DFT results

AuCuF<sub>6</sub> in R-3 | HSE06 | calculated smallest valence-to-conduction band gap at the same k-point 0.736 eV
TaPt<sub>3</sub> in Pm-3m | TM | volume per atom 15.5 Å³ per atom; vs measured: TaPt3 (Pmmn): volume 15.39 Å³/atom (diffraction)
Sc<sub>2</sub>InAlN<sub>4</sub> in Cmmm, -3% (100) biaxial strain, out-of-plane dimension fixed | LDA | strain energy E<sub>s</sub> 34.96 meV/atom | average in-plane stress (tensile positive) -18.80 GPa
Ga4Te3Se3 in P1, at 6 GPa | r2SCAN | distance from gallium to the furthest atom in its first coordination sphere 2.614 Å | ΔV/V -13.28 %
Zr<sub>2</sub>TiPt in P4/mmm, in the Zr<sub>2</sub>TiNi lattice | HSE06 | calculated band gap 0.00 eV
4H-SnS<sub>2</sub>, pressure: 6 GPa | LDA | volume per atom 19.4 Å³ per atom
Au<sub>3</sub>In in Pmm2 | LDA (remark: doubtful: it includes the strain energy of another functional's geometry) | E<sub>form</sub> -0.09 eV atom⁻¹
TaAs2 in P4/nmm | PBEsol | ρλ product along [001] 29.36 10⁻¹⁶ Ω m²